Q: What does r2SCAN+rVV10 give for Ba2As2S5 [Pca21]?
A: The average volume per atom is 26.5 Å³ per atom.
When it is measured, the volume is 26.64 Å³/atom (diffraction).

Task: estimate the hybrid DFT (HSE06) result for CuAu-ordered InGaSb2 [P-4m2].
Answer: computed smallest direct band-gap energy E_g,dir 0.39 eV and computed band gap in the presence of spin-orbit coupling 0.13 eV
Experimentally, Ga0.5In0.5Sb (alloy, F-43m) has a band gap of 0.43 eV.

Q: What does DFT (r2SCAN) give for Ga2SiTe [I-42d, no. 122]?
A: The incompressibility is 57 GPa.

Task: estimate the DFT (r2SCAN) result for Au2BaO4 [I41/a, no. 88].
Answer: shear modulus G 34 GPa and Young's modulus E 92 GPa

Q: What does hybrid DFT (HSE06) give for calcite-type NaNO3?
A: The computed VBM–CBM gap is 5.16 eV.

Q: What does DFT (r2SCAN) give for Ti2C [P42/mnm, no. 136]?
A: The shear modulus G is 115 GPa and the Young's modulus E is 289 GPa.

Q: What does DFT (r2SCAN) give for the (010) surface plane of WHg2O4 [C2/c, no. 15]?
A: The ionization potential (IP) is 7.09 eV.

Q: What does DD-r2SCANH with spin-orbit coupling give for ZnCd2Se3 [Cc, no. 9]?
A: The computed VBM–CBM gap is 1.94 eV.
Experimentally, ZnCd2Se3 (alloy, P63mc) has a band gap of 1.99 eV (295 K, photoluminescence).

Task: estimate the r2SCAN+rVV10 result for Lu2CTe [P63/mmc].
Answer: shear modulus G 72 GPa and Young's modulus E 175 GPa

Task: estimate the DFT (r2SCAN) result for Ni21Sc2B6 [Fm-3m, no. 225].
Answer: maximum atomic magnetic moment μ_max 0.42 μ_B, magnetization 0.04 T, magnitude of the spin polarisation P at the Fermi energy 13 % and energy gain of the FM state over the most stable alternative spin configuration 5 meV per magnetic atom

Q: What does r2SCAN+U give for LiNbO3-type TiMnO3?
A: The maximum atomic magnetic moment μ_max is 4.16 μ_B, the magnetization is 0.00 T and the energy gain of the FM state over the most stable alternative spin configuration is -22 meV per magnetic atom.
Measurements on TiMnO3 (R3c) find an ordered moment of 3.9 μB (for Mn, at 2 K, by neutron diffraction).

Q: What does DFT (r2SCAN) give for Mn6Co5Ge [Cmmm]?
A: The maximum atomic magnetic moment μ_max is 3.23 μ_B, the magnetization is 2.13 T, the magnitude of the spin polarisation P at the Fermi energy is 12 % and the energy gain of the FM state over the most stable alternative spin configuration is 75 meV per magnetic atom.

Task: estimate the r2SCAN+U result for Mn4AgLi23Cl32 [C2/m, no. 12] (remark: the magnetic order is undecided).
Answer: maximum atomic magnetic moment μ_max 4.48 μ_B, magnetization 0.00 T and energy gain of the FM state over the most stable alternative spin configuration -1 meV per magnetic atom

Q: What does DFT (r2SCAN) give for CuZn2GaTe4 [I-4]?
A: The shear modulus G is 27 GPa and the Young's modulus E is 68 GPa.

Task: estimate the DFT (r2SCAN) result for the (201) surface plane of Sb5Se5S2 [C2/m, no. 12].
Answer: surface formation energy 0.09 J/m2

Q: What does r2SCAN+rVV10 give for InPdSr [Pnma, no. 62]?
A: The elongation of the equilibrium morphology is 1.05, the degree of flatness of the equilibrium particle shape is 1.11, the fractional area of the dominant set of symmetry-equivalent faces on the Wulff polyhedron is 36 %, the area-averaged γ of the equilibrium crystal shape (ECS) is 0.893 J/m2, the formation energy at a particle size of 5 nm is -0.540 eV/atom and the sphericity (Wulff construction) is 0.94.